Computed values

Compound & Symmetry & System & Functional & Remark & Magnetic moment per atom [μB/atom] & experimental value \\
\hline
MnCo4Al2In & Pmmm & - & HSE06 & - & 1.21 & - \\
tetragonal Dy2 S2 Te1 & I4/mmm, no. 139 & - & PBEsol & - & 1.95 & - \\
trigonal Cl6 Pu1 Rb2 & P-3m1, no. 164 & - & PBEsol & - & 0.44 & - \\
ZrMn6AlIn3Sn2 & P-6m2 & spins alternating (0001) planes & PBEsol & - & 0.00 & - \\
tetragonal Ca1 Co1 Ni1 Pb2 & P4$_{2}$/mmc, no. 131 & - & WC & - & 0.24 & - \\
tetragonal Mn2 Ni3 Pt2 V3 & P4/mmm, no. 123 & - & AM05 & - & 0.72 & - \\
C6H18Cr2N12 & R-3 & at 4 GPa & PBEsol+SOC & - & 0.16 & - \\
monoclinic O8 Ta2 Ti1 Zr1 & P2/m, no. 10 & at 7.5 GPa & PBEsol & - & 0.09 & - \\
cubic Co1 Ir1 Nb1 Ru1 & F-43m, no. 216 & - & AM05+SOC & - & 0.35 & - \\
Pt2PdFe3 & P3m1 & - & rMS-RPBEl & - & 1.65 & - \\
FeNi5As & P4/mmm & at 7.5 GPa & LDA & - & 0.65 & - \\
MoFeIrGe & F-43m & - & rSCAN & not the ground state & 0.77 & - \\
tetragonal Mn1 Ni3 Pt1 & I4mm, no. 107 & - & PBEsol & not the ground state & 0.80 & - \\
CaCu5-type YCo$_{5}$ & - & +0.75% shear strain between [11-20] and [1-100] & PBEsol & - & 1.14 & unstrained YCo5 (CaCu5 type hexagonal, P6/mmm): saturation moment per atom = 1.402 μB (single crystal, 4 K, SQUID magnetometry) \\
rhombohedral Cu3 Mn3 Se8 & R-3m, no. 166 & spins parallel & r²SCAN & - & 0.64 & - \\
beta-cobalt metal & - & -3% uniaxial strain along [001], other dimensions held & r²SCAN & - & 1.84 & unstrained Co (β, Fm-3m): saturation moment per atom = 1.751 μB \\
trigonal Cs2 H6 Mn1 Na1 & P-3m1, no. 164 & - & AM05 & - & 0.20 & - \\
rhombohedral F6 Mo1 Sb1 & R-3, no. 148 & - & TASK & - & 0.38 & - \\
tetragonal Cs2 F5 Mo1 & P4/mmm, no. 123 & - & r²SCAN & - & 0.00 & - \\
SrMnSb2 & P4/nmm & -0.75% biaxial strain in the (001) plane & PBEsol & - & 0.00 & - \\
tetragonal Fe1 Ga1 Mn1 V1 & P4$_{2}$22, no. 93 & - & r²SCAN & doubtful: the cell isn't fully relaxed & 1.00 & Fe1 Ga1 Mn1 V1 (alloy, disordered L2_1-type Heusler, Fe/Mn mixed 50:50, Fm-3m): saturation moment per atom = 0.23 μB (5 K, isothermal magnetization) \\
cubic Co2 Ge1 In1 & Fm-3m, no. 225 & - & BEEF-vdW & - & 0.36 & - \\
cubic Fe4 Ti1 Zn1 & F-43m, no. 216 & - & PBEsol & doubtful & 0.94 & - \\
tetragonal Co2 Hf2 In1 Ir2 Sn1 & P-4m2, no. 115 & - & r²SCAN & - & 0.41 & - \\